* Sc4BiSe3 [Fmmm, No. 69]: r²SCAN volume 22 Å³/atom
* C4H4BI3N2 [P-1, No. 2]: rVV10 volume 17 Å³/atom
* Ni2Ag6In [Immm, No. 71]: r2SCAN+rVV10 volume 16 Å³/atom
* SrNbPS2 [P4/mmm, No. 123]: SevenNet-l3i5 (machine-learned potential) volume 23 Å³/atom
* Zn2MnPN4 [Amm2, No. 38]: HSE volume 11 Å³/atom
* TiIrCoRu [F-43m, No. 216]: MACE-MPA-0 (machine-learned potential) volume 14 Å³/atom
* C6H12O6Re2S2 [P-1, No. 2], under 4 GPa pressure: vdW-DF-cx volume 9 Å³/atom [measured: C6H12O6Re2S2 (P-1) at ambient pressure: volume 11.32 Å³/atom (173 K, diffraction)]
* In2GeF6 [C2/m]: PET-OMat-S (machine-learned potential) volume 19 Å³/atom
* AgCuAu3Sn3 [P3m1], -1.5% biaxial strain in the (10-10) plane: r²SCAN volume 21 Å³/atom
* Zr2IrNi3Si4 [P-4m2, No. 115]: GGA-PBEsol volume 14 Å³/atom
* Pd2Li13 [P-1, No. 2]: GGA-PBEsol volume 17 Å³/atom
* Cu3Ga [Fm-3m, No. 225]: MACE-MPA-0 (machine-learned potential) volume 13 Å³/atom